crystal, space group, system, experimental value, functional, atomic volume [Å³ per atom]
Ba₂ZnN₂, "I4/mmm, no. 139", -, volume = 22.51 Å³/atom (diffraction), r2SCAN meta-GGA, 22.5
Li₂MoNF₅, "P1̄, no. 2", -, -, r2SCAN meta-GGA, 13.0
spinel MgRh₂O₄, -, -, volume = 11.08 Å³/atom (diffraction), r2SCAN+U, 11.2
V₅IrBeSi, "Pmm2, no. 25", NSP calculation, -, r2SCAN meta-GGA, 12.4
NaFe₃O₅, "Cc, no. 9", -, -, GGA-PBE, 14.2
KCrO2, Fd-3m, -, KCrO2 (R-3m): volume = 11.97 Å³/atom (diffraction), r2SCAN meta-GGA, 11.9
A15 Mo₃Ga, -, -, "volume = 15.06 Å³/atom (65 K, diffraction)", GGA-PBE, 15.3
LuCrO4, I41/a, -, LuCrO4 (I41/amd): volume = 12.71 Å³/atom (diffraction), r2SCAN meta-GGA, 11.2
BaNiAs2, Cmcm, -, -, r2SCAN meta-GGA, 26.8
Mn₂Ir₂Al, "P4/mmm, no. 123", -, -, r2SCAN meta-GGA, 13.8
K₂CuMnBr₆, "P2₁/c, no. 14", -, -, r2SCAN+U+rVV10, 27.6
FeRhF₆, "Fm3̄m, no. 225", -, -, r2SCAN meta-GGA, 14.7
YPt2In, P63/mmc, -, -, GGA-PBE, 20.6
NaZnF3, R3, -, "NaZnF3 (Pnma): volume = 11.72 Å³/atom (293 K, diffraction)", r2SCAN meta-GGA, 11.9
Rb₃Pt₂Sc₃S₁₀, "Cm, no. 8", -, -, r2SCAN+rVV10, 24.9
Mn₂RuPt, "Fm3̄m, no. 225", -, -, r2SCAN meta-GGA, 14.2
OsOF3, Aem2, -, -, r2SCAN meta-GGA, 12.9
MgBeF4, I-4, -, -, GGA-PBE, 20.3
LiAs5O12, P21/m, -, -, GGA-PBEsol, 10.6
PtThF₆, "I4₁/a, no. 88", -, -, r2SCAN+rVV10, 15.4
CaNi₃Pd₂, "P6/mmm, no. 191", -, -, r2SCAN meta-GGA, 15.2
NaNi₂As₂, "I4/mmm, no. 139", -, -, r2SCAN meta-GGA, 16.1
LuTa₂O₅N, "C2, no. 5", -, -, GGA-PBE, 12.9
TaOsAs, F-43m, -, -, GGA-PBE, 18.2